Computed values

[DFT (PBEsol)] Ba2LaTaO6 (P21/c), +1.2% biaxial strain in the (010) plane: V/N = 16 Å^3/atom
[PET-OMat-S (machine-learned potential)] CaAg6Ge2 (P4/mmm), (001) in-plane biaxial strain of -2%: V/N = 19 Å^3/atom
[r2SCAN meta-GGA] zircon-type lutetium orthovanadate (I41/amd), +1% strain applied along the [110] axis: V/N = 13 Å^3/atom; vs experiment: unstrained LuVO4 (I41/amd): volume 12.80 Å³/atom (298 K, diffraction)
[HSE06+D3] CO2 (carbon dioxide) (P42/mnm), pressure: 4 GPa: V/N = 12 Å^3/atom; vs experiment: CO2 (Pa-3) at ambient pressure: volume 14.82 Å³/atom (150 K, diffraction)
[PET-OMat-S (machine-learned potential)] USbBi (P4/nmm): V/N = 29 Å^3/atom
[SevenNet-l3i5 (machine-learned potential)] FeGe2 (I4/mcm): V/N = 14 Å^3/atom
[EAM (force field)] Zr2Al3 (Fdd2), (001) in-plane biaxial strain of -2%: V/N = 20 Å^3/atom
[DFT (PBEsol)] Ga7N6Sb (R3m): V/N = 13 Å^3/atom
[DFT (PBEsol)] PbCdSe2 (C2/m): V/N = 25 Å^3/atom
[DFT (PBEsol)] NiGeO2 (P1): V/N = 11 Å^3/atom
[DFT (PBEsol)] orthorhombic palladium monosilicide: V/N = 15 Å^3/atom; vs experiment: volume 14.51 Å³/atom (diffraction)
[MACE-MPA-0 (machine-learned potential)] Zr6C (P-31m): V/N = 21 Å^3/atom
[r2SCAN meta-GGA] Sc3GaAl3N7 (R3m), -1% strain applied along the [1-100] axis: V/N = 10 Å^3/atom
[rev-vdW-DF2] ordered CoCl0.5I2.5 (Amm2): V/N = 30 Å^3/atom
[r2SCAN meta-GGA] RbErS2 (R-3m): V/N = 27 Å^3/atom; vs experiment: volume 26.67 Å³/atom (293 K, diffraction)
[HSE06 hybrid DFT] MgHg2ZnTe4 (P-4m2), -1% strain applied along the [001] axis: V/N = 33 Å^3/atom
[DFT (PBEsol)] YCr2Si2 (I4/mmm): V/N = 16 Å^3/atom
[DFT (PBEsol)] Rh4Pt3 (Imm2): V/N = 14 Å^3/atom
[r2SCAN meta-GGA] TiPdSi2 (P4/mmm), +2% biaxial strain in the (001) plane: V/N = 14 Å^3/atom
[MEAM (force field)] Co2Al3 (P-3m1), (11-20) in-plane biaxial strain of +2%: V/N = 14 Å^3/atom
[r2SCAN meta-GGA] ZnWS4 (P2/c): V/N = 22 Å^3/atom
[r2SCAN meta-GGA] MgAlSc8Cd2Zn4 (P2/m): V/N = 20 Å^3/atom
[MACE-MPA-0 (machine-learned potential)] MnFe2PtNi2 (P4mm), +2% biaxial strain in the (001) plane: V/N = 13 Å^3/atom
[PET-OMat-S (machine-learned potential)] Ir2Co2PtAl5 (C2/m): V/N = 13 Å^3/atom
[HSE06 hybrid DFT] LiMgAg2Au3 (C2): V/N = 19 Å^3/atom
[DFT (PBEsol)] Zr2PdMn3Al2 (P3m1), (10-10) in-plane biaxial strain of +1.6%: V/N = 16 Å^3/atom
[N12] Cu4InSn2Sb (Pmm2): V/N = 18 Å^3/atom
[DFT (PBEsol)] Ga4BNP4 (R3m): V/N = 17 Å^3/atom
[DFT (PBEsol)] wurtzite zinc telluride (P63mc), (11-20) in-plane biaxial strain of +1.5%: V/N = 28 Å^3/atom; vs experiment: unstrained ZnTe (P63mc): volume 27.59 Å³/atom (diffraction)
[AM05] Li2PdAl (F-43m): V/N = 14 Å^3/atom; vs experiment: volume 13.72 Å³/atom (diffraction)
[r2SCAN meta-GGA] La2PdPtGe2N2 (P-4m2), +0.8% strain applied along the [110] axis: V/N = 18 Å^3/atom
[DFT (PBEsol)] ZrTiO4 (P-421m), +2% uniaxial strain along [001]: V/N = 12 Å^3/atom